Simulation summary

According to DFT-HSE06, CdO (space group I4/m) (+3.6% axial strain in the [100] direction) (remark: without LO-TO splitting) has a top optical phonon of 556 cm⁻¹. In the lab, unstrained CdO (rocksalt, Fm-3m) shows a highest zone-centre phonon of 262 cm⁻¹ (infrared measurements).
At the rVV10 level, Ge2P2Te5 (space group P-3m1) (cell parameters taken from Ge2As2Te5) (remark: without LO-TO splitting) shows a top optical phonon of 230 cm⁻¹.
According to DFT-PBEsol, Mo3Nb5 (space group Pmm2) (remark: without LO-TO splitting) has a top optical phonon of 260 cm⁻¹.
According to DFT-r2SCAN, HgNa2Cs2As2 (space group R-3m) (remark: without LO-TO splitting) has a top optical phonon of 238 cm⁻¹.
According to DFT-PBEsol, SnMgP2 (space group I-42d) (+3.6% uniaxial deformation along [110], cell otherwise fixed) (remark: without LO-TO splitting) has a top optical phonon of 339 cm⁻¹.
At the DFT-r2SCAN level, Zr2N (space group I4_1/amd) (remark: without LO-TO splitting) shows a top optical phonon of 516 cm⁻¹.
At the MACE-MPA-0 (machine-learned potential) level, In5AlNi2Co4 (space group I4/mmm) (remark: without LO-TO splitting) shows a top optical phonon of 247 cm⁻¹.
According to MACE-MPA-0 (machine-learned potential), Cu4BaAs2 (space group Cmmm) (cell parameters taken from BaCu4P2) (remark: without LO-TO splitting) has a top optical phonon of 233 cm⁻¹.
According to DFT-PBEsol, AgNa3Br3I (space group Cm) (remark: without LO-TO splitting) has a top optical phonon of 173 cm⁻¹.
According to PET-OMAD-S (machine-learned potential), Au3SbSe4 (space group I-42m) (remark: without LO-TO splitting) has a top optical phonon of 176 cm⁻¹.
According to optPBE-vdW, GaCo3Sc2 (space group R-3m) (remark: without LO-TO splitting) has a top optical phonon of 335 cm⁻¹.
According to DFT-r2SCAN, Sr2Hg4AlInSi2 (space group C2) (remark: without LO-TO splitting) has a top optical phonon of 311 cm⁻¹.
At the PET-OMAD-S (machine-learned potential) level, Ba2Sr3Pd (space group Immm) (-2.4% biaxial strain in the (001) plane) (remark: without LO-TO splitting) shows a top optical phonon of 155 cm⁻¹.
According to DFT-PBEsol, AgAuSc (space group I4mm) (-2% axial strain in the [110] direction) (remark: without LO-TO splitting) has a top optical phonon of 223 cm⁻¹.
At the DFT-r2SCAN level, AgKF2 (space group P6_3/mmc) ((11-20) biaxial strain, ε = +1.5%) (remark: without LO-TO splitting) shows a top optical phonon of 346 cm⁻¹.
At the DFT-PBEsol level, In4AlP5 (space group I-4m2) (remark: without LO-TO splitting) shows a top optical phonon of 406 cm⁻¹.
According to DFT-r2SCAN, Nb2MnVPt4 (space group Cmmm) (remark: without LO-TO splitting) has a top optical phonon of 243 cm⁻¹.
According to DFT-PBEsol, PdCa2H4 (space group I4/mmm) (remark: without LO-TO splitting) has a top optical phonon of 1770 cm⁻¹.
At the PET-OMAD-S (machine-learned potential) level, Cd8S6SeTe (space group R3m) (+2% uniaxial deformation along [0001], cell otherwise fixed) (remark: without LO-TO splitting) shows a top optical phonon of 282 cm⁻¹.
According to PET-MAD-S 1.6 (machine-learned potential), AgInTe2 (space group I-42d) (+2.25% uniaxial strain along [110], other dimensions held) (remark: without LO-TO splitting) has a top optical phonon of 156 cm⁻¹. Measurements on unstrained AgInTe2 (I-42d) find a highest zone-centre phonon of 168 cm⁻¹ (far-infrared reflectivity).
At the HISS level, CdAg2SiSeTe3 (space group Cm) (remark: without LO-TO splitting) shows a top optical phonon of 400 cm⁻¹.
According to rVV10, V3TaS4Se4 (space group P3m1) (remark: without LO-TO splitting) has a top optical phonon of 371 cm⁻¹.
At the DFT-r2SCAN level, NbNi2 (space group Cmcm) (-0.8% biaxial strain in the (001) plane) (remark: without LO-TO splitting) shows a top optical phonon of 252 cm⁻¹.
At the BEEF-vdW level, 1T-NbSe2 (space group P-3m1) (remark: without LO-TO splitting) shows a top optical phonon of 297 cm⁻¹.